{"formula": "CrB-type YGe", "sg": "Cmcm", "xc": "SCAN", "density of states within about 0.2 eV of the Fermi energy [states/eV per atom]": 0.467, "mean Fermi velocity ⟨vF⟩ [10⁵ m/s]": 5.050}
{"formula": "tetragonal NbCrPt₆", "sg": "P4/mmm, no. 123", "xc": "MACE-MPA-0 (machine-learned potential)", "remark": "without LO-TO splitting", "maximum zone-center phonon frequency (no LO-TO splitting) [cm⁻¹]": 202}
{"formula": "Au4Ge", "sg": "P4/nbm", "xc": "HSE", "density of states within about 0.2 eV of the Fermi energy [states/eV per atom]": 0.145}
{"formula": "hexagonal Sn₂GePb", "sg": "P6̄m2, no. 187", "xc": "GGA-PBEsol", "cell volume per atom [Å³ per atom]": 33}
{"formula": "orthorhombic Co₃Pb", "sg": "Cmcm, no. 63", "xc": "GGA-PBEsol", "ρ_calc [g/cm3]": 11.85, "avg. NN distance rNN [Å]": 2.414, "length of lattice vector a [Å]": 7.103, "cell length b [Å]": 8.089, "cell parameter along the c axis [Å]": 3.745, "avg. NN distance at the Pb site (10 neighbors) [Å]": 2.681}
{"formula": "orthorhombic Zr₂Co₂Li", "sg": "Immm, no. 71", "case": "-3% uniaxial strain along [010]", "xc": "LDA", "cell volume per atom [Å³ per atom]": 14}
{"formula": "trigonal SrTeWO₆", "sg": "P3, no. 143", "xc": "GGA-PBEsol", "GH [GPa]": 28.36, "polycrystalline Young's modulus (Hill) [GPa]": 73.50, "elastic tensor component C11 [GPa]": 140.0, "elastic tensor component C12 [GPa]": 85.69, "elastic tensor component C13 [GPa]": 32.60}
{"formula": "NpP", "sg": "Fm-3m", "xc": "LDA (VWN)", "remark": "doubtful: the average over energy may be far from the value at the Fermi level itself, and can even change the other way", "density of states within about 0.2 eV of the Fermi energy [states/eV per atom]": 3.506}
{"formula": "tetragonal Y₂Pd₃ZnSi₄", "sg": "P4̄m2, no. 115", "case": "-1% biaxial strain in the (001) plane", "xc": "r2SCAN+D3(BJ)", "cell volume per atom [Å³ per atom]": 17}
{"formula": "monoclinic RuCo₂Pt₄Ni", "sg": "P2/m, no. 10", "xc": "PET-OMat-S (machine-learned potential)", "enthalpy of formation [eV atom⁻¹]": 0.0}
{"formula": "cubic cesium lead bromide", "xc": "TASK", "electron effective mass [m0]": 0.24}
{"formula": "Cd2SeO", "sg": "P-4m2", "xc": "r2SCAN+D3(BJ)", "theoretical band-gap energy [eV]": 0.5}
{"formula": "tetragonal Ta₅AgIn₄", "sg": "P4/mmm, no. 123", "case": "at 16 GPa", "xc": "r²SCAN", "relative volume change [%]": -8.300}
{"formula": "monoclinic hafnium oxide", "case": "-2.25% biaxial strain in the (001) plane", "xc": "PET-OMAD-S (machine-learned potential)", "strain energy per atom [meV per atom]": 15.34, "mean biaxial stress (tension positive) [GPa]": -9.708}
{"formula": "trigonal Ti₃Ru₂Cu", "sg": "P3̄m1, no. 164", "case": "on the lattice of Ti3Co2Cu", "xc": "GGA-PBEsol", "theoretical band-gap energy [eV]": 0.0}
{"formula": "orthorhombic La₂WO₆", "sg": "Pmn2₁, no. 31", "case": "-1.5% biaxial strain in the (001) plane", "xc": "GGA-PBEsol", "remark": "doubtful", "mh* (harmonic average over directions) [m0]": 2.233}
{"formula": "tetragonal lithium thioantimonate (Li₃SbS₄)", "sg": "I4/mmm, no. 139", "case": "at 1.5 GPa", "xc": "r²SCAN", "relative volume change [%]": -2.924}
{"formula": "monoclinic CH₇N₇O₄", "sg": "Pc, no. 7", "case": "at 2 GPa", "xc": "rVV10", "cell volume per atom [Å³ per atom]": 8, "measured": "CH7N7O4 (Pc) at ambient pressure: volume = 9.59 Å³/atom (293 K, diffraction)"}
{"formula": "orthorhombic In₃Sn₅", "sg": "Pmmm, no. 47", "xc": "MS-PBEl", "density of states within about 0.2 eV of the Fermi energy [states/eV per atom]": 0.469}
{"formula": "NbFe2Pd8", "sg": "C2/m", "xc": "r²SCAN", "density of states within about 0.4 eV of the Fermi energy [states/eV per atom]": 0.646, "spin polarization near the Fermi level [%]": -28.70, "maximum site-projected spin moment [μB]": 3.498}
{"formula": "hexagonal Mo₄GeC₂As", "sg": "P6̄m2, no. 187", "xc": "HSE", "density of states within about 0.2 eV of the Fermi energy [states/eV per atom]": 0.454}
{"formula": "orthorhombic Cr₂NiSn₃", "sg": "Cmmm, no. 65", "xc": "r²SCAN", "ρ_calc [g/cm3]": 7.350, "avg. NN distance rNN [Å]": 2.704, "length of lattice vector a [Å]": 5.710, "cell length b [Å]": 9.168, "cell parameter along the c axis [Å]": 4.478, "avg. NN distance at the Cr site (10 neighbors) [Å]": 2.756}
{"formula": "cubic YSn₃", "xc": "r²SCAN", "density of states within about 0.2 eV of the Fermi energy [states/eV per atom]": 0.522, "mean Fermi velocity ⟨vF⟩ [10⁵ m/s]": 7.785, "GH [GPa]": 17.95, "polycrystalline Young's modulus (Hill) [GPa]": 49.19, "elastic tensor component C11 [GPa]": 75.03, "elastic tensor component C12 [GPa]": 57.37}
{"formula": "SrY2S3", "sg": "P-3m1", "case": "P-3m1 order with 17% unlike pairs", "xc": "r2SCAN-L", "remark": "doubtful: it includes the strain energy of another functional's geometry", "E_rel (reference: P3̄m1 ordering, 33% unlike pairs) [meV per atom]": 7.790}
{"formula": "CuCdGe2As4", "sg": "I-4", "case": "+1.2% biaxial strain in the (001) plane", "xc": "r²SCAN", "cell volume per atom [Å³ per atom]": 23}
{"formula": "triclinic C₁₂H₁₄N₄O₆Zn", "sg": "P1̄, no. 2", "xc": "HSE06+D3(BJ)", "theoretical band-gap energy [eV]": 4.0}
{"formula": "Ba3FeSn2O9", "sg": "P-3m1", "case": "at 2.5 GPa", "xc": "GGA-PBEsol", "density of states within about 0.4 eV of the Fermi energy [states/eV per atom]": 0.141, "spin polarization near the Fermi level [%]": 30.79, "maximum site-projected spin moment [μB]": 3.027}
{"formula": "triclinic C₄H₂₀B₄Br₂N₂O₆", "sg": "P1̄, no. 2", "case": "at 3 GPa", "xc": "HSE06+D3(BJ)", "bulk modulus K [GPa]": 29}
{"formula": "monoclinic B₆As₅Sb", "sg": "Cm, no. 8", "case": "+1% biaxial strain in the (001) plane", "xc": "GFN1-xTB (tight binding)", "cell volume per atom [Å³ per atom]": 14}
{"formula": "triclinic nitrogen dioxide (NO₂)", "sg": "P1̄, no. 2", "case": "at 3 GPa", "xc": "AK13", "remark": "doubtful", "mh* (harmonic average over directions) [m0]": 2.039}
{"formula": "tetragonal dimolybdenum boride", "sg": "I4/mcm, no. 140", "xc": "r²SCAN", "cell volume per atom [Å³ per atom]": 12, "measured": "volume = 12.15 Å³/atom (diffraction)"}
{"formula": "chalcopyrite MgSiAs2", "sg": "I-42d", "case": "-3% biaxial strain in the (100) plane", "xc": "HLE17", "median optical excitation energy [eV]": 4.774}